DFT results

Formula; Symmetry; System; Theory; Remark; Result; measured
MgZnS2; P3m1; 1 + 1 superlattice; CHGNet 0.3.0 (machine-learned potential); -; volume per atom 22 A^3/atom; -
Ag4Au2PtNi; Pm; 1/1 SL; EAM (force field); -; "Hill shear modulus 38.27 GPa; polycrystalline Young's modulus (Hill) 104.3 GPa; Poisson's ratio (Voigt–Reuss–Hill average) 0.363; vL (polycrystal) 3.559 km s⁻¹; S-wave velocity of the polycrystalline material 1.649 km s⁻¹; elastic Debye temperature θD 219.8 K"; -
Co2TeSeS2; P21; 2/2 SL; DFT (PBEsol); -; volume per atom 16 A^3/atom; -
CsGeClBr2; P4mm; -; PBEsol+D3(BJ); doubtful: it includes the strain energy of another functional's geometry; E_f -1.5 eV/atom; -
RbAuC2; P42/mmc; -; DFT (r2SCAN); -; volume per atom 27 A^3/atom; -
ReGaSi; P4/nmm; -; BLYP; doubtful: the gap is so narrow that the bands may be inverted; me* 0.70 m_0; -
ZnAsP; R3m; -; WC; doubtful: it includes the strain energy of another functional's geometry; E_f 0.2 eV/atom; -
CdSiO3; Pm-3m; -; AFQMC; -; volume per atom 9 A^3/atom; CdSiO3 (P21/c): volume = 12.62 Å³/atom (293 K, diffraction)
CuKC2; P4/mmm; -; PET-MAD-S 1.6+D3(BJ) (machine-learned potential); -; "Hill shear modulus 17.45 GPa; polycrystalline Young's modulus (Hill) 44.99 GPa; single-crystal elastic constant C11 29.57 GPa; single-crystal elastic constant C12 17.30 GPa; single-crystal elastic constant C13 -1.34 GPa; single-crystal elastic constant C33 355.8 GPa"; -
ordered GeAs0.5P0.5; Amm2; 3/3 SL; SOGGA; -; volume per atom 18 A^3/atom; -
hexagonal La2O3; P-3m1; -; hybrid DFT (HSE06); doubtful; directionally averaged hole effective mass (harmonic mean) 1.616 m_0; -
Fe3N; P6322; -; DFT (r2SCAN); -; "average DOS within approximately ±0.4 eV of the Fermi level 0.692 states/eV per atom; DOS spin polarization near EF -29.05 %; maximum site-projected spin moment 2.525 Bohr magnetons"; ordered moment = 2.2 μB (powder, for Fe, 4.2 K, time-of-flight neutron diffraction)
ordered Cd0.5Hg0.5O; P21/c; 2/2 SL; HSE06+D3(BJ); -; "photon energy at which the absorption coefficient reaches 10 μm⁻¹ 2.146 eV; R(589 nm) 23.17 %; index of refraction at 589 nm 2.783; optical constant k at λ = 589 nm 0.422; index of refraction at 193 nm 2.099; optical constant k at λ = 193 nm 1.251"; -
Ti2CuZn3; R-3m; -; DFT (r2SCAN); -; "average DOS within approximately ±0.4 eV of the Fermi level 0.487 states/eV per atom; DOS spin polarization near EF 1.59 %; maximum site-projected spin moment 1.133 Bohr magnetons"; -
Zn2MgCaO2S2; P3m1; 1/1 SL; hybrid DFT (HSE06); -; "density 3.732 g/cm3; average nearest-neighbor distance ⟨dNN⟩ 2.093 Å; length of lattice vector a 3.620 Å; c-axis lattice parameter 11.42 Å; average bond length from Ca to its 3 closest atoms 2.237 Å; average bond length from Mg to its 3 closest atoms 2.168 Å"; -
GaAuBa; Pnma; -; hybrid DFT (HSE06); -; volume per atom 26 A^3/atom; -
ordered Ni3Si0.5Ge0.5; R-3m; 2/2 SL; SCAN+rVV10; -; average DOS within approximately ±0.4 eV of the Fermi level 0.619 states/eV per atom; -
ZnSc3N; Pm-3m; -; DFT (r2SCAN); -; volume per atom 17 A^3/atom; -
YPtSiGe; Amm2; 1 + 1 superlattice; DFT (PBEsol); -; average DOS within approximately ±0.4 eV of the Fermi level 0.328 states/eV per atom; -
Pt2Ag3Ti3; R-3m; 1/1 SL; vdW-DF-cx; -; average DOS within approximately ±0.4 eV of the Fermi level 1.095 states/eV per atom; -
Ta2WAl; P4/mmm; -; PET-OMat-S (machine-learned potential); -; volume per atom 17 A^3/atom; -
ScTe; P63/mmc; -; mBEEF; -; E_f -1.2 eV/atom; -
SnInBaH; P3m1; -; hybrid DFT (HSE06); -; theoretical band gap 0.9 eV; -
MoCrB3; C2/m; 2/2 SL; DFT (PBEsol); -; E_f -0.4 eV/atom; -